First-principles data

Crystal & Space group & Theory & Volume per atom [Å^3/atom] & measured \\
\hline
C$_5$H$_9$N$_3$S$_2$ & No. 1 & r²SCAN+D4 & 11.3 & - \\
Fe2 Mn1 Se4 & No. 23 & DFT-r2SCAN & 25.0 & - \\
Bi2O2Se & I4/mmm & DFT-PBE & 19.1 & volume 18.49 Å³/atom (diffraction) \\
K1 O1 Rb1 & No. 166 & vdW-DF3-opt2 & 23.4 & - \\
Fe1 Ga1 Mn3 S6 & No. 156 & DFT-r2SCAN & 19.3 & - \\
Na2 Ni1 O4 Ti1 & No. 10 & r²SCAN+U & 10.5 & - \\
O4 Pt1 Rh2 & No. 31 & DFT-r2SCAN & 11.6 & - \\
B2 YbAg & - & DFT-r2SCAN & 23.7 & volume 24.89 Å³/atom (diffraction) \\
Be1 Li2 O2 & No. 45 & DFT-r2SCAN & 7.7 & - \\
Ag1 Ce1 Rh2 & No. 123 & DFT-PBE & 18.0 & - \\
Heusler InPd$_2$Dy & - & DFT-r2SCAN & 19.1 & volume 18.97 Å³/atom (diffraction) \\
Ag1 Se1 Tl1 & No. 62 & DFT-r2SCAN & 24.8 & volume 25.11 Å³/atom (diffraction) \\